Computed values

Sn3Ge6Si14P (P1), far pair / PBEsol / theoretical energy of the lowest unoccupied state relative to the highest occupied state: 0.000 eV
orthorhombic InGa₃Sb₄ (No. 25), As incorporated on the Sb sublattice (As_Sb) (next to 4 Ga), substitution level 1/16 / WC (remark: doubtful: the k-points may have missed a band edge, or a crossing of bands) / theoretical energy of the lowest unoccupied state relative to the highest occupied state: 0.040 eV
tetragonal SnCr₂Te₄ (No. 141), neutral Sn vacancy (V_Sn), periodic cell with 28 atoms / MS0 (remark: doubtful: the moment doesn't fit the electron count, so bands are partly filled on this k-mesh) / theoretical energy of the lowest unoccupied state relative to the highest occupied state: 0.000 eV
galena (PbS) (No. 225), Si incorporated on the Pb sublattice (Si_Pb), substitution level 1/16 / PBEsol / theoretical energy of the lowest unoccupied state relative to the highest occupied state: 0.030 eV
tetragonal VMoO₅ (No. 85) / revPBE0 / theoretical energy of the lowest unoccupied state relative to the highest occupied state: 3.294 eV / max. atomic spin moment ms: 0.772 μ_B [observed: ordered moment = 0.41 μB (for V, 2 K, neutron powder diffraction)]
NaCdAs (F-43m), Hg substituting for Cd, 6.25% Hg / HSE06 / theoretical energy of the lowest unoccupied state relative to the highest occupied state: 0.112 eV
monoclinic Ba₂SrWO₆ (No. 12), P incorporated on the O sublattice (P_O) (5-fold site), substitution level 1/24 / r2SCAN / theoretical energy of the lowest unoccupied state relative to the highest occupied state: 0.786 eV
cubic CaPd₃S₄ (No. 223), P incorporated on the S sublattice (P_S), substitution level 1/16 / HSE06 (remark: doubtful: the moment doesn't fit the electron count, so bands are partly filled on this k-mesh) / theoretical energy of the lowest unoccupied state relative to the highest occupied state: 0.000 eV / cell spin magnetic moment: 0.750 μ_B / max. atomic spin moment ms: 0.273 μ_B
NaBa2Ni3O6 (Fmmm), neutral Ba vacancy (10-fold site), 24-atom cell / HISS / theoretical energy of the lowest unoccupied state relative to the highest occupied state: 2.849 eV / cell spin magnetic moment: 4 μ_B / max. atomic spin moment ms: 0.888 μ_B
monoclinic In₅AlAs₃Sb₃ (No. 6), neutral In antisite on the As site (In_As) (site 1 of 3), periodic cell with 24 atoms / HSE06 / theoretical energy of the lowest unoccupied state relative to the highest occupied state: 0.000 eV / max. atomic spin moment ms: 0.000 μ_B
tetragonal AgCuZnSnTe₄ (No. 82) / r²SCAN+SOC / theoretical energy of the lowest unoccupied state relative to the highest occupied state: 0.000 eV
SnHgSe2 (R3m), neutral Se vacancy (next to 3 Hg), 28-atom cell / rVV10 / theoretical energy of the lowest unoccupied state relative to the highest occupied state: 0.127 eV